Within a relaxation time of 10 fs in r2SCAN with spin-orbit coupling, copper(I) chloride [P-3m1] (temperature: 600, doping: 21) is found to have an n-type PF_max (600 K, τ = 10 fs) of 7.1 μW/(cm K²) and a power factor S²σ at optimal hole doping at 600 K for a relaxation time of 10 fs of 16.3 μW/(cm K²).
Rh2LiSb [Fm-3m] was studied in r²SCAN, where its E_form equals -0.61 eV atom⁻¹.
Th3Li2K2P4 [P3m1] was studied in r²SCAN, where its frequency of the lowest Γ-point optical mode equals 25 1/cm, its ω_max(Γ) without LO-TO splitting equals 439 1/cm and its in-phase vibration frequency of K and its periodic replicas equals 67 1/cm.
WNbNaO6 [R3] (spin-paired calculation) was studied in r²SCAN, where its density equals 5.72 g/cm^3 and its cohesive energy of the solid equals 6.16 eV atom⁻¹.
BiPd2Tb [Fm-3m] was studied in the learned potential PET-OMat, at its own relaxed structure and not DFT's, where its V0 (MLIP-relaxed structure) equals 21.12 Å³ per atom, its MLIP formation energy (MLIP-relaxed structures) equals -0.706 eV atom⁻¹ and its energy relative to competing phases from a machine-learning potential at its own optimized geometries equals 90 meV/atom.
Ca3LiAsO6 [R-3c] (element: Ca) was studied in r2SCAN, harmonic, where its 1D u_rms(Ca) at 298 K (r2SCAN) equals 0.074 Å.
YKO2 [Fd-3m] was studied in r²SCAN, where its density equals 4.24 g/cm^3, its formation energy with respect to competing phases equals 48 meV/atom and its cohesive energy of the solid equals 5.63 eV atom⁻¹.
rubidium aluminate [Fd-3m] was studied in r²SCAN, where its density equals 3.71 g/cm^3, its formation energy with respect to competing phases equals 21 meV/atom and its cohesive energy of the solid equals 5.27 eV atom⁻¹.
Nb2CSb [P63/mmc] was studied in DFT-LDA, where its E_form equals -0.50 eV atom⁻¹.
Within r2SCAN+rVV10, CsSi4(SeH)3Se7 [R3] is found to have a pressure coefficient of the mean refractive index of 111.67 10⁻³ per GPa, a maximum stress-optic coefficient of 62 per TPa, a maximum M2 (longitudinal acoustic mode) of 253.2 10⁻¹⁵ s³/kg and a max. Brillouin FOM (n⁷p²/ρv) of 1628.1 10⁻⁹ m² s/kg.
MgIn2SnP4 [P-42m] was studied in HSE, where its calculated direct band gap equals 1.46 eV.
Within HSE, In4GeSiS4 [P-3m1] is found to have a magnetic moment per atom of 0.00 Bohr magnetons per atom.
KI2O5F [Pc] was studied in r2SCAN+rVV10, where its E_form equals -0.91 eV atom⁻¹.
Within HSE, GaCr2N MAX phase is found to have a calculated E_gap of 0.00 eV.
rubidium indium diselenide [I-42d] was studied in r2SCAN+rVV10, where its density equals 4.50 g/cm^3, its formation energy with respect to competing phases equals 48 meV/atom and its cohesive energy of the solid equals 3.28 eV atom⁻¹.
thorium(IV) phosphide [I-43d] was studied in r²SCAN, where its volume per atom equals 23.3 Å³ per atom. Experiment gives it a volume of 22.85 Å³/atom (diffraction).
Within r²SCAN, Nb3ZrC4 [P-3m1] is found to have an E_form of -0.69 eV atom⁻¹.
Suzuki-type MgLi6Br8 was studied in r2SCAN, of the electrons alone, at long wavelengths, where its refractive index equals 1.780 and its birefringence δ equals 0.000.
Within at 0 K, r2SCAN, AlGaTe3 [Cc] is found to have a largest clamped electro-optic coefficient of 8.79 pm/V, a largest product of refractive index cubed and clamped Pockels coefficient of 218.4 pm/V and a maximum clamped electro-optic figure of merit n³r/ε (ε along the field) of 18.67 pm/V.
Within r2SCAN+rVV10, KScSe2 [R-3m] is found to have a phonon-renormalised electron mass (Fröhlich polaron) of 1.002 m₀, a Fröhlich αe of 1.71, a large electron polaron binding energy of 57.3 meV, a hole Fröhlich coupling constant α of 1.48, a binding energy of the large hole polaron of 49.0 meV and an average energy of the polar LO modes of 33 meV.
MoAuKO4 [C2/c] was studied in r2SCAN, of the electrons alone, at long wavelengths, where its birefringence δ equals 0.246 and its refractive index equals 1.863.
Within r²SCAN, YAgS2 [R-3m] is found to have a magnetic moment per atom of 0.00 Bohr magnetons per atom.
TlICl [I4/mmm] was studied in HSE, where its calculated direct band gap equals 2.60 eV.
Within r2SCAN, from the optical spectrum, Nb2BaO5 [I-4m2] is found to have an intraband plasma energy ħω_p of 3.95 eV.